Computed values

YRuZn4 (F-43m) by DFT (r2SCAN) → lattice constant a 7.177 Å, density 8.112 g/cm³, mean distance to the nearest neighbour 2.661 Å
HfVSb (I4/mmm), -0.5% biaxial strain in the (110) plane by DFT (r2SCAN) → lattice constant a 4.040 Å, lattice constant c 13.99 Å, density 10.22 g/cm³, mean distance to the nearest neighbour 2.792 Å, shortest distance from Sb to its first shell of neighbours 2.756 Å, longest distance from Sb to its first shell of neighbours 2.910 Å
Cs2UO4 (I4/mmm), biaxial ε∥ = +0.75%, (001) plane by DFT (r2SCAN) → lattice constant a 4.436 Å, lattice constant c 14.89 Å, density 6.436 g/cm³, mean distance to the nearest neighbour 2.358 Å, shortest distance from Cs to its first shell of neighbours 3.160 Å, longest distance from Cs to its first shell of neighbours 3.226 Å; vs lab value: unstrained Cs2UO4 (K2MgF4 type, I4/mmm): a = 4.38, c = 14.79 Å; unstrained Cs2UO4 (tetragonal, I4/mmm): density 6.6 g/cm³ (298 K)
ordered Sc0.5In0.25Ga0.25N (Ima2), P = 5 GPa by hybrid DFT (HSE06) → lattice constant a 6.692 Å, lattice constant b 6.717 Å, lattice constant c 9.603 Å, density 5.085 g/cm³, mean distance to the nearest neighbour 2.014 Å, shortest distance from Ga to its first shell of neighbours 1.960 Å
Zr3S3Se2Te (P3m1), -0.8% biaxial strain in the (0001) plane by r2SCAN+D3(BJ) → lattice constant a 3.720 Å, lattice constant c 18.47 Å, density 4.918 g/cm³, mean distance to the nearest neighbour 2.636 Å, shortest distance from Se to its first shell of neighbours 2.649 Å, longest distance from Se to its first shell of neighbours 2.693 Å
Ruddlesden-Popper Sr2SnO4 (I4/mmm), at 3 GPa by hybrid DFT (HSE06) → lattice constant a 4.027 Å, lattice constant c 12.54 Å, density 5.849 g/cm³, mean distance to the nearest neighbour 2.129 Å; vs lab value: Sr2SnO4 (K2MgF4 type, I4/mmm) at ambient pressure: a = 4.037, c = 12.53 Å
ordered K0.5Rb0.5CdIrCl6 (C2) by DFT (r2SCAN) → lattice constant a 15.52 Å, lattice constant b 11.32 Å, lattice constant c 6.538 Å, density 3.692 g/cm³, mean distance to the nearest neighbour 2.482 Å, β of the conventional cell 114.8 °
MgPb3Se3Te (Pmm2) by DFT (r2SCAN) → lattice constant a 4.272 Å, lattice constant b 6.210 Å, lattice constant c 8.688 Å, density 7.280 g/cm³, mean distance to the nearest neighbour 2.963 Å
ordered Hf2.5Zr0.5CP (Amm2), biaxial ε∥ = -1.5%, (100) plane by DFT (r2SCAN) → lattice constant a 8.684 Å, lattice constant b 3.368 Å, lattice constant c 10.72 Å, density 11.33 g/cm³, mean distance to the nearest neighbour 2.335 Å, shortest distance from C to its first shell of neighbours 2.250 Å
Y4SeS2 (R-3m) by DFT (r2SCAN) → lattice constant a 3.907 Å, lattice constant c 38.46 Å, density 4.887 g/cm³, mean distance to the nearest neighbour 2.755 Å
TiVB2 (Pmc21), P = 10 GPa by DFT (r2SCAN) → lattice constant a 2.958 Å, lattice constant b 4.395 Å, lattice constant c 5.802 Å, density 5.303 g/cm³, mean distance to the nearest neighbour 2.011 Å, shortest distance from B to its first shell of neighbours 1.770 Å
Na2YScTe4 (P2/m) by DFT-PBEsol → lattice constant a 7.396 Å, lattice constant b 4.272 Å, lattice constant c 7.848 Å, density 4.869 g/cm³, mean distance to the nearest neighbour 3.017 Å, β of the conventional cell 108.3 °
CuWO3F2 (P21/m), P = 4 GPa by DFT (r2SCAN) → lattice constant a 3.674 Å, lattice constant b 9.382 Å, lattice constant c 5.183 Å, density 6.487 g/cm³, mean distance to the nearest neighbour 1.848 Å, shortest distance from O to its first shell of neighbours 1.759 Å; vs lab value: CuWO3F2 (P21/m): a = 5.223, b = 9.599, c = 3.67 Å (cell quoted from ICSD 60759, on the paper's own axes)
Nb2Ti4Mo3 (P-3m1) by DFT-PBEsol → lattice constant a 4.587 Å, lattice constant c 7.886 Å, density 7.686 g/cm³, mean distance to the nearest neighbour 2.576 Å
Bi2O2Se (I4/mmm) by hybrid DFT (HSE06) → lattice constant a 3.876 Å, lattice constant c 12.24 Å, density 9.549 g/cm³, mean distance to the nearest neighbour 2.504 Å, shortest distance from Se to its first shell of neighbours 3.282 Å, longest distance from Se to its first shell of neighbours 3.876 Å; vs lab value: a = 3.89 Å (body-centred tetragonal layered, X-ray diffraction)
Zn2SiO4 (I-42d), P = 2.5 GPa by hybrid DFT (HSE06) → lattice constant a 7.009 Å, lattice constant c 6.447 Å, density 4.674 g/cm³, mean distance to the nearest neighbour 1.727 Å, shortest distance from Zn to its first shell of neighbours 1.963 Å, longest distance from Zn to its first shell of neighbours 1.966 Å; vs lab value: Zn2SiO4 (I-42d) at ambient pressure: a = 7.007, c = 6.464 Å (diffraction structure refinement); Zn2SiO4 (willemite, R-3) at ambient pressure: density 3.9 g/cm³
Ge3Te4 (R-3m), P = 4 GPa by r2SCAN+rVV10 → lattice constant a 3.921 Å, lattice constant c 39.86 Å, density 6.835 g/cm³, mean distance to the nearest neighbour 2.783 Å, shortest distance from Ge to its first shell of neighbours 2.741 Å, longest distance from Ge to its first shell of neighbours 2.984 Å
Y2ScAlO6 (R-3) by DFT-PBEsol → lattice constant a 5.467 Å, lattice constant c 13.04 Å, density 5.104 g/cm³, mean distance to the nearest neighbour 1.984 Å, shortest distance from Sc to its first shell of neighbours 2.074 Å, longest distance from Sc to its first shell of neighbours 2.074 Å
LaTeO (Cmce), biaxial ε∥ = +0.5%, (001) plane by DFT (r2SCAN) → lattice constant a 14.19 Å, lattice constant b 6.390 Å, lattice constant c 6.325 Å, density 6.546 g/cm³, mean distance to the nearest neighbour 2.556 Å, shortest distance from O to its first shell of neighbours 2.436 Å
N (C2221), at 1.5 GPa by HSE06+D3 → lattice constant a 3.816 Å, lattice constant b 5.830 Å, lattice constant c 6.248 Å, density 1.339 g/cm³, mean distance to the nearest neighbour 1.101 Å, shortest distance from N to its first shell of neighbours 1.101 Å; vs lab value: N2 (solid) at ambient pressure: density 1.027 g/cm³
W4Ir2PtAg (Pmm2), biaxial ε∥ = -0.5%, (001) plane by DFT (r2SCAN) → lattice constant a 2.749 Å, lattice constant b 4.466 Å, lattice constant c 9.886 Å, density 19.46 g/cm³, mean distance to the nearest neighbour 2.745 Å, shortest distance from Ir to its first shell of neighbours 2.744 Å
NiAgCu2In2 (P3m1) by DFT (r2SCAN) → lattice constant a 4.413 Å, lattice constant c 5.457 Å, density 9.443 g/cm³, mean distance to the nearest neighbour 2.639 Å
MgZrIrAl (F-43m) by DFT (r2SCAN) → lattice constant a 6.420 Å, density 8.402 g/cm³, mean distance to the nearest neighbour 2.780 Å
Pt2Ni3Pb4 (P3m1) by DFT (r2SCAN) → lattice constant a 4.324 Å, lattice constant c 10.56 Å, density 13.55 g/cm³, mean distance to the nearest neighbour 2.637 Å, shortest distance from Pb to its first shell of neighbours 2.503 Å, longest distance from Pb to its first shell of neighbours 2.919 Å
C17H22O5S (P1), P = 1.5 GPa by rVV10 → lattice constant a 7.235 Å, lattice constant b 7.871 Å, lattice constant c 8.212 Å, density 1.529 g/cm³, mean distance to the nearest neighbour 1.160 Å, shortest distance from S to its first shell of neighbours 1.839 Å; vs lab value: C17H22O5S (P1): a = 7.61, b = 8.278, c = 8.347 Å (single crystal, 100 K, single-crystal X-ray diffraction, on the paper's own axes)
Co6Al (R-3), at 6 GPa by DFT (r2SCAN) → lattice constant a 10.41 Å, lattice constant c 2.451 Å, density 8.248 g/cm³, mean distance to the nearest neighbour 2.398 Å, shortest distance from Co to its first shell of neighbours 2.391 Å, longest distance from Co to its first shell of neighbours 2.860 Å
Ni3AgCuGa3 (Pmm2), biaxial ε∥ = -1.5%, (100) plane by DFT (r2SCAN) → lattice constant a 2.785 Å, lattice constant b 7.252 Å, lattice constant c 5.087 Å, density 8.997 g/cm³, mean distance to the nearest neighbour 2.439 Å, shortest distance from Ga to its first shell of neighbours 2.420 Å
CrV2WN4 (P-6m2), uniaxially strained by +1.5% along [0001] by DFT (r2SCAN) → lattice constant a 2.767 Å, lattice constant c 10.83 Å, density 9.104 g/cm³, mean distance to the nearest neighbour 2.083 Å, shortest distance from V to its first shell of neighbours 2.057 Å, longest distance from V to its first shell of neighbours 2.116 Å
Pb3SnTi2O9 (P4/mmm), P = 1.5 GPa by DFT (r2SCAN) → lattice constant a 3.985 Å, lattice constant c 11.90 Å, density 8.613 g/cm³, mean distance to the nearest neighbour 2.128 Å, mean distance from the Sn site to its 6 nearest neighbours 2.020 Å
AlB5N5P (P-6m2) by r2SCAN+rVV10 → lattice constant a 2.898 Å, lattice constant c 20.30 Å, density 2.049 g/cm³, mean distance to the nearest neighbour 1.673 Å
Hf2VS2Se4 (P-3m1), uniaxially strained by -0.8% along [0001] by r2SCAN+D3(BJ) → lattice constant a 3.619 Å, lattice constant c 17.87 Å, density 6.458 g/cm³, mean distance to the nearest neighbour 2.557 Å, shortest distance from S to its first shell of neighbours 2.524 Å, longest distance from S to its first shell of neighbours 2.524 Å
C16H8F6O6S2 (P-1), P = 1.5 GPa by HSE06+D3 → lattice constant a 5.683 Å, lattice constant b 8.314 Å, lattice constant c 9.395 Å, density 2.008 g/cm³, mean distance to the nearest neighbour 1.248 Å, shortest distance from H to its first shell of neighbours 1.078 Å; vs lab value: C16H8F6O6S2 (P-1): a = 5.801, b = 8.592, c = 9.705 Å (single crystal, 100 K, single-crystal X-ray diffraction, on the paper's own axes)